DFT results

Fe<sub>3</sub>CoMnNi [P4mm, No. 99], (001) plane strained biaxially by +0.8% | PET-OMat-S (machine-learned potential) | ΔE vs. the undeformed cell 0.491 meV per atom | average in-plane stress (tensile positive) 0.866 GPa
La<sub>3</sub>Al<sub>15</sub>Zr<sub>5</sub>O<sub>37</sub> [Cc, No. 9] | DFT (r2SCAN) (remark: doubtful: the cell isn't fully relaxed) | effective mass of electrons 5.33 m_e
Al<sub>2</sub>CS [P-4m2, No. 115] | rMGGAC | hole effective mass (harmonic mean over directions) 0.532 m_e
C<sub>16</sub>H<sub>22</sub>Br<sub>6</sub>F<sub>2</sub>N<sub>2</sub>Pb [P-1, No. 2] | r2SCAN+rVV10 | ΔE<sub>f</sub> -0.3 eV atom⁻¹
MgScRhPt [F-43m, No. 216] | hybrid DFT (HSE06) | calculated band gap E<sub>g</sub> 0.0 eV
ordered Mg<sub>0.125</sub>Cd<sub>0.5</sub>Zn<sub>0.375</sub>S [P3m1, No. 156] | GW (G0W0@PBE) | calculated min. direct gap 2.166 eV
WHf<sub>3</sub>O<sub>8</sub> [Immm, No. 71] | PET-OMat-S (machine-learned potential) (remark: without LO-TO splitting) | highest Γ-point phonon frequency 766 cm⁻¹
NbTe2 [P63/mmc], +2% biaxial strain in the (0001) plane | HSE06+D3(BJ) | calculated band gap E<sub>g</sub> 0.0 eV; vs experiment: unstrained NbTe2 (phase not stated): band gap 0 eV (metallic, no gap)
BaCa2Sn [Cmcm], +1.6% biaxial strain in the (001) plane, other dimensions held | DFT (r2SCAN) | avg. NN distance r<sub>NN</sub> 3.400 Å | minimum distance from Ca to its nearest neighbors 3.267 Å | maximum distance from Ca to its first-shell neighbors 3.304 Å
LiNbO3-type zinc tin trioxide [R3c, No. 161] | hybrid DFT (HSE06) | V/N 11 Å³ per atom
Mn<sub>2</sub>ReAl<sub>5</sub> [Amm2, No. 38] | hybrid DFT (HSE06) | calculated band gap E<sub>g</sub> 0.0 eV
Ti<sub>2</sub>PtCuAl<sub>2</sub> [P-6m2, No. 187] | DFT-PBEsol | calculated band gap E<sub>g</sub> 0.0 eV
CV<sub>2</sub> [P-3m1, No. 164], (11-20) plane strained biaxially by -1% | DFT-PBEsol | V/N 10 Å³ per atom; vs experiment: unstrained CV2 (Pbcn): volume 10.99 Å³/atom (diffraction)
SnGe9 [I-4m2] | DFT (r2SCAN) | mean density of states in a window of roughly ±0.2 eV centred on E<sub>F</sub> 0.012 states/eV per atom
VFe5 [Cmmm] | PET-OMat-S (machine-learned potential) | modulus of rigidity (Hill average) 84.68 GPa | Hill Young's modulus E<sub>H</sub> 215.9 GPa | ν<sub>VRH</sub> 0.275 | isotropic aggregate V<sub>P</sub> 5.901 km s⁻¹ | polycrystalline shear wave velocity 3.288 km s⁻¹ | θ<sub>D</sub>^el 480.6 K
ordered TiAs<sub>0.125</sub>P<sub>0.375</sub>Sb<sub>0.5</sub> [I4/mmm, No. 139] | WC | calculated band gap E<sub>g</sub> 0.0 eV
Co<sub>4</sub>P<sub>6</sub>N<sub>12</sub>S [I-43m, No. 217] | TASK (remark: not the ground state) | magnetic moment per atom 0.5 μB/atom
BaAgNiAl5 [Imm2] | PBEsol+DMFT | largest lasting magnetic moment of any d shell in the paramagnetic regime 0.018 μ_B | maximum equal-time d-shell moment 0.943 μ_B | quasiparticle mass renormalisation 1.034
AlB2-type chromium diboride | DFT (LDA) | mean density of states in a window of roughly ±0.2 eV centred on E<sub>F</sub> 0.878 states/eV per atom | ⟨v<sub>F</sub>⟩ 2.825 10⁵ m/s | electron spin polarization in an energy window around E<sub>F</sub> 32.55 % | maximum spin magnetic moment on a single atom 0.276 μ_B; vs experiment: ordered moment 0.5 μB (for Cr, in a cycloidal order, by neutron scattering, on a very thin sample)
HgGa<sub>4</sub>As<sub>4</sub>Se [R3m, No. 160], under uniaxial strain of +1.2% in the [1-100] direction | hybrid DFT (HSE06) | calculated band gap E<sub>g</sub> 0.9 eV
TaV2Ge2 [P4/mbm], +2% uniaxial strain along [100], other dimensions held | LDA (VWN) | mean density of states in a window of roughly ±0.2 eV centred on E<sub>F</sub> 0.801 states/eV per atom
Ru2IrCo3Ni2 [Pmmm], +0.75% biaxial strain in the (001) plane | DFT (LDA) | magnetic moment per atom 0.6 μB/atom
Mg<sub>2</sub>TaN<sub>3</sub> [C2/c, No. 15] | hybrid DFT (HSE06) | ΔE<sub>f</sub> -1.2 eV atom⁻¹
A15 V<sub>3</sub>Au, +1.5% biaxial (111) strain at constant perpendicular cell length | PET-MAD-S 1.6 (machine-learned potential) | ΔE vs. the undeformed cell 7.437 meV per atom | average in-plane stress (tensile positive) 5.410 GPa
1T-hafnium(IV) selenide [P-3m1, No. 164], under uniaxial strain of -1.5% in the [0001] direction | MN12-SX | calculated band gap E<sub>g</sub> 1.3 eV; vs experiment: unstrained HfSe2 (P-3m1): band gap 1.1 eV
distrontium stannate [Cmce, No. 64] | TM | ΔE<sub>f</sub> -2.6 eV atom⁻¹
Nb<sub>3</sub>S<sub>2</sub> [I4/mmm, No. 139] | DFT (r2SCAN) (remark: doubtful: it includes the strain energy of another functional's geometry) | ΔE<sub>f</sub> -0.9 eV atom⁻¹
ZrCo<sub>2</sub>Ge<sub>3</sub> [I4/mmm, No. 139] | PET-OMat-S (machine-learned potential) | K<sub>0</sub> 133 GPa
silver gallium diselenide [P4<sub>2</sub>/m, No. 84] | PET-OMat-S (machine-learned potential) | ΔE<sub>f</sub> -0.4 eV atom⁻¹; vs experiment: AgGaSe2 (I-42d): formation enthalpy -239.4 kJ/mol (298 K, EMF)
ordered Rb<sub>0.5</sub>K<sub>0.5</sub>Cu<sub>2</sub>Cl<sub>2</sub>I [Pm, No. 6] | hybrid DFT (HSE06) | V/N 28 Å³ per atom
2H-BaNiO3 [P63/mmc], +2% biaxial strain in the (0001) plane, other dimensions held | DFT (r2SCAN) | average in-plane stress (tensile positive) 4.195 GPa
Pd<sub>3</sub>AuSn<sub>6</sub> [R-3m, No. 166] | DFT (r2SCAN) | ΔE<sub>f</sub> -0.3 eV atom⁻¹